At the DFT-r2SCAN level, the point defect H_i in LaCu4Al (Cmmm) shows a H binding energy (one added atom) of 0.26 eV, a ΔV on adding one H atom of 1.3 Å^3 and a H-induced change in net cell magnetic moment (one atom added) of 0.00 Bohr magnetons.

At the RPBE level, a (001)-oriented Ti2Ta3Mo4 surface (I4/mmm) (slab: large) shows a ΔE_ads(CO) at the RPBE level of -2.724 eV.

According to DFT-r2SCAN, a (001)-oriented Pr3Si2 surface (P4/mbm) has a surface energy of 1.1 J m-2.

According to an optimally tuned hybrid with spin-orbit coupling, Na2Sn4O9 (P-3c1) has a calculated bandgap energy of 4.3 eV.

According to band alignment in G0W0 (on r²SCAN's bands), a (011)-oriented monazite-type lanthanum orthoarsenate surface (P2_1/c) has an E_vac − E_VBM at the G0W0 level of 9.08 eV and an E_vac − E_CBM (G0W0, most stable face) of 1.73 eV.

According to r²SCAN+rVV10, SnGe2Si (I-42d) has a D_calc of 4.97 g/cm³, an energy above the lowest-energy combination of other phases of 35 meV/atom and an atomization energy per atom of 4.07 eV atom⁻¹.

At the DFT-r2SCAN level, Pt7In (Fm-3m) shows a net spin moment of 0.0 μB per atom.

At the DFT-r2SCAN level, Y2Pt3Al5 (Ibam) shows a compression modulus of 123 GPa.

According to r²SCAN+rVV10, a (210)-oriented Ba3ZnON2 surface (P4/mmm) has a surface energy of 0.6 J m-2.

At the DFT-r2SCAN level, Sr3Ag8 (Immm) shows a D_calc of 6.77 g/cm³, an energy above the lowest-energy combination of other phases of 45 meV/atom, an atomization energy per atom of 2.78 eV atom⁻¹ and an electronic density of states at the Fermi level N(EF) of 0.36 per eV per atom.

At the DFT-r2SCAN level, Na2CdSiO4 (Pc) shows a compression modulus of 75 GPa.

According to DFT-HSE06, In2ZrSe3 (P2_1/m) has a calculated minimum direct band gap of 0.49 eV.

According to DFT-r2SCAN, TaMo2 (I4/mmm) has a ΔHf of -0.2 eV atom⁻¹.

At the DFT-r2SCAN level, Ga4GeSb2Se (I-42m) shows an average volume per atom of 26 Å^3/atom.

At the DFT-r2SCAN level, SrHgCd2 (Cmcm) shows a compression modulus of 44 GPa.

According to DFT-HSE06, ZnCoFe4O8 (F-43m) has a calculated bandgap energy of 2.3 eV. Measurements on ZnCoFe4O8 (alloy, Fd-3m) find a band gap of 1.31 eV (diffuse reflectance).

At the r²SCAN+rVV10 level, a (10-1)-oriented tristrontium aluminate surface (P2_1/c) shows a semilocal ionisation potential IP = E_vac − EV of 5.25 eV and a χ (semilocal DFT) of 1.70 eV.

According to HSE06+D3, Al4SnSb2Te (I-42m) has a net spin moment of 0.0 μB per atom.

According to BEEF-vdW, cubic perovskite strontium ferrate(IV) has a D_calc of 5.51 g/cm³, an energy above the lowest-energy combination of other phases of -16 meV/atom and an electronic density of states at the Fermi level N(EF) of 0.22 per eV per atom. As measured, it has a density of 5.488 g/cm³ (perovskite, from unit-cell volume).

At the DFT-r2SCAN level, a (1-13)-oriented Ag16SnGe7O24 surface (P1) shows a surface energy of 0.7 J m-2.

At the r²SCAN+rVV10 with independent particles and G0W0's gap, at long wavelengths level, alacranite (As8S9) (P2/c) (gap: G0W0, wavelength: 589, thickness: 500) shows a zero-frequency IPA refractive index n(0) of 2.54 and an independent-particle birefringence Δn in the long-wavelength limit of 0.082. In the lab, As8S9 (P2/c) shows a refractive index of 2.52 (alacranite, at 589 nm, greatest principal value).

At the DFT-r2SCAN level, a (10-1)-oriented ZrGe7Si16S48 surface (C2) shows a surface energy of 0.8 J m-2.

At the DFT-r2SCAN level, Ta3GaB (Cmcm) shows a ΔHf of -0.5 eV atom⁻¹.

According to DFT-r2SCAN, Al2SeS2 (I41md) has a ΔHf of -1.2 eV atom⁻¹.

According to r²SCAN+U, monoclinic erbium nickelate (remark: 4f levels left out) has a calculated minimum direct band gap of 0.54 eV.

According to DFT-PBEsol, Ni12Pt2Si7 (P-6) has a D_calc of 9.12 g/cm³, an energy above the lowest-energy combination of other phases of 51 meV/atom and an electronic density of states at the Fermi level N(EF) of 0.49 per eV per atom.

At the r²SCAN+rVV10 level, HfAu3 (Pmmn) shows a ΔHf of -0.5 eV atom⁻¹.

At the DFT-r2SCAN level, double perovskite La2ZnRhO6 shows a D_calc of 7.22 g/cm³, an energy above the lowest-energy combination of other phases of -9 meV/atom and an atomization energy per atom of 5.67 eV atom⁻¹.

At the DFT-r2SCAN level, Ti10Ga3Sb3 (P-62m) shows a shear modulus G of 63 GPa and an elastic modulus (E) of 161 GPa.

At the r²SCAN+rVV10 level, Ag2PbGeSe4 (I222) shows a D_calc of 6.79 g/cm³, an energy above the lowest-energy combination of other phases of 21 meV/atom and an atomization energy per atom of 3.36 eV atom⁻¹.

According to r²SCAN+rVV10, ZrMoO4 (P-1) has an average volume per atom of 11 Å^3/atom.

At the r²SCAN+rVV10 level, Cr15Ta16WO88 (R3m) shows a D_calc of 5.18 g/cm³, an energy above the lowest-energy combination of other phases of 4 meV/atom and an atomization energy per atom of 6.13 eV atom⁻¹.